Calculated properties

Q: What does Boltzmann equation in r2SCAN, with Ca's mass set to 15 give for Ca5P8 (C2/m) (temperature: 300, grain: 50, mass of: Ca, mass: 15.0)?
A: The κl,avg (300 K, BTE, r2SCAN, mass of one element modified) is 7.44 W/m·K, the r2SCAN Boltzmann-transport lattice thermal conductivity κl along the best-conducting direction at 300 K after mass substitution on one element is 8.46 W/m·K, the lattice thermal conductivity along the least conductive direction at 300 K (BTE, r2SCAN, one element's atomic mass modified) is 6.75 W/m·K, the lattice thermal conductivity anisotropy κ_max/κ_min at 300 K with one element's mass changed (BTE, r2SCAN) is 1.25, the isotopically pure average lattice thermal conductivity at 300 K (r2SCAN, BTE, one element's mass changed) is 7.47 W/m·K and the mean phonon Γ/ω at 300 K (r2SCAN BTE, atomic mass of one species altered) is 1.20 %.

Task: estimate the r²SCAN result for ordered Ba0.8Sr0.2HfO3 (R-3m).
Answer: ΔEf -3.64 eV/atom

Q: What does r2SCAN+rVV10 give for the Zn2MgTe3 (310) surface (Cmc2_1)?
A: The specific surface energy is 0.40 J m⁻².

Task: estimate the HSE06 result for Cd2GeS4 (I-42m).
Answer: computed direct gap Eg^dir 3.27 eV

Task: estimate the r2SCAN+U result for SrZnMnP2O8 (P-1) (remark: without scattering by spins).
Answer: κph,a (300 K, r2SCAN+U BTE) 2.40 W/m·K, b-axis lattice thermal conductivity κl at T = 300 K from Boltzmann transport theory at the r²SCAN+U level 2.11 W/m·K, lattice thermal conductivity along the c axis at 300 K (BTE, r2SCAN+U) 2.15 W/m·K, maximum directional κL at 300 K from the r2SCAN+U phonon Boltzmann transport equation 2.44 W/m·K and average κL at 300 K without isotope scattering (r2SCAN+U, phonon BTE) 2.21 W/m·K

Q: What does the Boltzmann equation for a metal (on r2SCAN's electron-phonon coupling, with PBEsol's spin-orbit correction) give for ZrHf2C2 (R-3m)?
A: The electron MFP at 300 K (r²SCAN, incl. SOC correction if any) is 7.3 nm, the r2SCAN electron-phonon resistivity at 300 K, SOC-corrected where applicable is 27.62 micro-ohm cm, the ρ(300 K) for 8 nm × 8 nm wire (r2SCAN, SOC-corrected where applicable) is 41.7 micro-ohm cm, the Drude momentum relaxation time of electrons at 300 K in r2SCAN, with any spin-orbit coupling correction included is 14.1 fs, the ratio of worst-direction to best-direction resistivity in r2SCAN, after any SOC correction is 1.47 and the r2SCAN electron-phonon resistivity at 300 K in the lowest-resistivity direction, including any SOC correction is 24.69 micro-ohm cm.

Q: What does HSE06 give for Al2GaAgAs2Te2 (P-4m2)?
A: The computed energy band gap is 1.48 eV.

Q: What does r²SCAN give for BeYNdCaO5 (Pna2_1) (remark: 4f levels left out)?
A: The computed energy band gap is 4.58 eV.

Task: estimate the r²SCAN result for GaNb3Si (Cmmm).
Answer: average volume per atom 16.3 Å³/atom

Q: What does r2SCAN+rVV10 give for ordered Mg0.2Cd0.8O (I-4)?
A: The bulk elastic modulus is 114 GPa.

Q: What does r²SCAN give for Li3MgGa2 (C2/m)?
A: The computed energy band gap is 0.00 eV.

Task: estimate the r2SCAN+rVV10 result for Rb2Sb3Te6 (C2/m).
Answer: shear modulus of elasticity 12 GPa and Young's modulus E 30 GPa

Q: What does an optimally tuned hybrid with spin-orbit coupling give for stannite CuZn2InS4 (I-42m)?
A: The computed energy band gap is 2.35 eV.

Q: What does HSE06 give for Sr3Fe2MoO9 (C2/m)?
A: The computed direct gap Eg^dir is 2.28 eV.

Task: estimate the r2SCAN+rVV10 result for FeNb8 (R-3).
Answer: ΔEf 0.05 eV/atom

Task: estimate the r2SCAN+U result for strontium copper tellurate (I4/m).
Answer: lowest optical phonon frequency at Γ 91 cm⁻¹

Q: What does r²SCAN give for In3S4 (C2/m)?
A: The ΔEf is -0.70 eV/atom.

Q: What does r2SCAN+rVV10 give for MgRb2GeTe4 (I-42m)?
A: The ΔEf is -0.86 eV/atom.

Task: estimate the HSE06 result for kuksite (Pb3Zn3TeO14P2).
Answer: computed energy band gap 4.72 eV
Experimentally, it has a band gap of 4.9 eV (trigonal).

Q: What does r2SCAN+rVV10 give for ordered CdSe0.2S0.8 (P6_3mc) (non-spin-polarized)?
A: The calculated density is 4.97 g/cm^3 and the cohesive energy (E_coh) is 2.94 eV/atom.

Q: What does r²SCAN give for strontium gallate (P6_3)?
A: The magnetic moment per atom is 0.00 Bohr magnetons per atom.

Task: estimate the r2SCAN+rVV10, averaged at 300 K result for TlCsSiS3 (C2/m).
Answer: mean hole effective mass mh* 1.58 m₀

Q: What does r²SCAN give for WLa6O12 (R-3)?
A: The κph,a (300 K, r2SCAN BTE) is 3.26 W/m·K, the b-axis lattice thermal conductivity at 300 K from the Boltzmann transport equation with r2SCAN is 3.26 W/m·K, the lattice thermal conductivity along [001] at 300 K obtained by solving the BTE with r2SCAN force constants is 4.32 W/m·K, the Λ50 at 300 K (phonon BTE, r2SCAN) is 31.5 nm, the Tr(κL)/3 of the isotopically pure material at 300 K (BTE, r2SCAN functional) is 3.62 W/m·K and the 4-phonon to total scattering rate ratio for heat-carrying modes (phonon BTE, r2SCAN, 300 K) is 4.6 %.

Task: estimate the r²SCAN result for V2TaC (Cmcm).
Answer: frequency of the highest optical mode at q = 0 neglecting LO–TO splitting 570 cm⁻¹

Q: What does r²SCAN give for the (21-30) surface of Sc3Pt2In3 (P-62m)?
A: The specific surface energy is 1.38 J m⁻².

Task: estimate the r2SCANh result for BaSrFe4O8 (P-31m).
Answer: maximum on-site magnetic moment 3.62 μB, μ0M 0.00 T and energy change from FM to the most stable non-FM ordering -353 meV per magnetic atom

Q: What does HSE06 give for Zn2SrP2 (P-3m1)?
A: The computed energy band gap is 1.46 eV.
In experiments on it, the band gap is 1.7 eV (powder, diffuse reflectance).

Q: What does PBEsol give for the cubic trivanadium silicide (100) surface?
A: The workfunction is 4.05 eV.
As measured, V3Si (A15 (beta-tungsten structure), Pm-3n) has a work function of 4.4 eV ((001) face, previous measurement quoted).

Task: estimate the strained cells' stresses (r2SCAN+rVV10) result for Nb2SiTe4 (P-1).
Answer: longitudinal modulus used as AMSET input 78 GPa

Task: estimate the r²SCAN result for the HgCuAgSiSe4 (001) surface (I-4).
Answer: specific surface energy 0.26 J m⁻²

Q: What does r²SCAN give for SrGe6N8 (Imm2)?
A: The magnetic moment per atom is 0.00 Bohr magnetons per atom.

Q: What does the bands' velocities (r2SCAN, with PBEsol's spin-orbit correction) give for TaNb5C4 (C2/m)?
A: The bare plasma frequency from the r2SCAN functional, after any correction for spin-orbit effects is 3.21 eV.